DFT results

Task: estimate the PBEsol result for 10H-ZnS (space group P6₃mc) (-2% uniaxial strain along [1-100]).
Answer: calculated smallest direct gap 2.042 eV
In experiments on unstrained ZnS (zincblende, F-43m), the band gap is 3.66 eV (300 K, direct).

Task: estimate the PBEsol result for Ba₂LaTaO₆ (space group R3̄) (+1% biaxial strain in the (0001) plane).
Answer: volume 16 Å³ per atom

Q: What does PBE give for ScYAlN₃ (space group P3m1)?
A: The static permittivity is 45.

Q: What does optB88-vdW give for Pt₄Co₂Ge₃ (space group Amm2)?
A: The net moment is 0.2 μB per atom.

Task: estimate the PET-OMAD-S (machine-learned potential) result for Bi₂Se₃ (space group Pnma).
Answer: volume 27 Å³ per atom
As measured, it has a volume of 28.11 Å³/atom (diffraction).

Q: What does SevenNet-l3i5 (machine-learned potential) give for Cs₂ZnS₂ (space group Ibam) (+4.5% biaxial strain in the (001) plane)?
A: The volume is 36 Å³ per atom.

Q: What does PBEsol give for ordered Mg₀.₅Hg₀.₅Se (space group Pm) (+0.5% biaxial strain in the (001) plane)?
A: The longest distance from Mg to its first shell of neighbours is 2.585 Å and the strain normal to the (001) plane is -0.497 %.

Q: What does PBE+D3 give for Mg2SiGeN4 (space group Pc) (+0.75% biaxial strain in the (010) plane)?
A: The volume is 12 Å³ per atom.

Task: estimate the r2SCAN+D3(BJ) result for BiSbSeTe₂ (space group Cm).
Answer: calculated band gap 0.4 eV

Q: What does LDA give for SbNbSe4 (space group Cmmm)?
A: The energy of formation is -0.3 eV per atom.

Q: What does PBEsol give for a nanosheet of WSSe (remark: doubtful)?
A: The electron affinity is 4.0 eV.

Task: estimate the PBE result for YGaAlN3 (space group Cm) (remark: doubtful: it includes the strain energy of another functional's geometry).
Answer: energy relative to the Cc order 2.864 meV/atom